Simulation summary

[DFT (PBEsol)] D019 SnNi₃, uniaxial strain ∥ [11̄00]: +2.4%: volume = 12.5 Å³ per atom [experiment: unstrained SnNi3 (P63/mmc): volume = 12.89 Å³/atom (diffraction)]
[r2SCAN meta-GGA] hexagonal PtZr₆Sb₂ (space group P6̄2m, hexagonal): volume = 22.0 Å³ per atom
[DFT-LDA] CaSr3S4 (space group P4/mmm), +3% biaxial strain in the (100) plane: volume = 26.0 Å³ per atom
[r2SCAN meta-GGA] rhombohedral HgPb₃Se₂Te₂ (space group R3̄m, rhombohedral): volume = 30.4 Å³ per atom
[r2SCAN meta-GGA] Ir2Cu2Pd (space group C2/m): volume = 13.4 Å³ per atom
[vdW-DF3-opt1] tetragonal zinc tin diphosphide (space group P4̄m2, tetragonal), -1% biaxial strain parallel to (001): volume = 22.2 Å³ per atom
[Hartree-Fock] triclinic RuCa₄N₄ (space group P1̄, triclinic): volume = 16.3 Å³ per atom
[WC] cubic distrontium germanide (space group Fm3̄m, cubic): volume = 36.4 Å³ per atom [experiment: Sr2Ge (Pnma): volume = 33.67 Å³/atom (diffraction)]
[MS0] cubic AuSr₂Sb (space group Fm3̄m, cubic): volume = 30.7 Å³ per atom
[r2SCAN meta-GGA] cubic perovskite strontium ferrate(IV), +3% biaxial strain parallel to (110): volume = 11.7 Å³ per atom
[HSE06 hybrid DFT] AlIn3P2AsSb (space group P1), -1% uniaxial strain along [010]: volume = 26.9 Å³ per atom
[r2SCAN meta-GGA] cubic IrSrNaH₆ (space group F4̄3m, cubic): volume = 11.5 Å³ per atom
[rev-vdW-DF2] gamma-InSe (space group R3m), at 3 GPa: volume = 27.4 Å³ per atom
[CHGNet 0.3.0 (machine-learned potential)] monoclinic ordered Zn₀.₅Hg₀.₅O (space group C2/c, monoclinic): volume = 14.1 Å³ per atom
[PET-OMat-S (machine-learned potential)] cubic Mn₅Sc (space group F4̄3m, cubic) (remark: not the ground state): volume = 12.8 Å³ per atom
[SevenNet-l3i5 (machine-learned potential)] tetragonal Ag₄LiH₅ (space group I4/m, tetragonal): volume = 10.8 Å³ per atom
[PET-OMat-S (machine-learned potential)] rock-salt scandium(III) nitride, +1.5% biaxial strain parallel to (110): volume = 11.8 Å³ per atom [experiment: unstrained ScN (Fm-3m): volume = 11.46 Å³/atom (diffraction)]
[DFT-LDA] orthorhombic InZnZr₂ (space group Pmmm, orthorhombic): volume = 19.0 Å³ per atom
[PET-OMAD-S (machine-learned potential)] orthorhombic barium triselenide (space group Cmcm, orthorhombic): volume = 32.5 Å³ per atom [experiment: BaSe3 (P-421m): volume = 28.15 Å³/atom (diffraction)]
[AM05] orthorhombic Cu₂Pd₃Ge (space group Cmmm, orthorhombic): volume = 13.4 Å³ per atom
[PET-OMAD-S (machine-learned potential)] epsilon-elemental iron: volume = 9.8 Å³ per atom [experiment: Fe (Im-3m): volume = 11.64 Å³/atom (10 K, diffraction)]
[DFT (PBEsol)] tetragonal AuBaSb (space group I4₁md, tetragonal): volume = 30.1 Å³ per atom [experiment: AuBaSb (P63/mmc): volume = 30.23 Å³/atom (diffraction)]
[HSE12] tetragonal Cu₂AuY₃ (space group P4/mmm, tetragonal): volume = 22.0 Å³ per atom
[DFT-LDA] ZrNbRe2 (space group P4/mmm): volume = 16.4 Å³ per atom
[r2SCAN meta-GGA] tetragonal Al₂PtRu (space group P4/mmm, tetragonal): volume = 13.6 Å³ per atom
[r2SCAN meta-GGA] cubic GaHf₃Co₄ (space group Im3̄m, cubic): volume = 14.8 Å³ per atom
[r2SCAN+D3(BJ)] rhombohedral Ge₄SF₆ (space group R3, rhombohedral), at 4.5 gigapascals: volume = 15.1 Å³ per atom
[PBE0] monoclinic BiCd₂Ba₄As₃ (space group Cm, monoclinic): volume = 34.5 Å³ per atom
[HISS] tetragonal Au₄Ta (space group I4/mmm, tetragonal): volume = 17.4 Å³ per atom
[r2SCAN+rVV10] orthorhombic Ti₄C₃O (space group Cmmm, orthorhombic): volume = 10.0 Å³ per atom
[DFT (PBEsol)] trigonal Mg₂Ba₂O₂SeTe (space group P3m1, trigonal): volume = 25.0 Å³ per atom
[PBEsol+D3] tetragonal calcium dihydride (space group P4₂/mnm, tetragonal): volume = 14.7 Å³ per atom [experiment: CaH2 (Pnma): volume = 12.23 Å³/atom (293 K, diffraction)]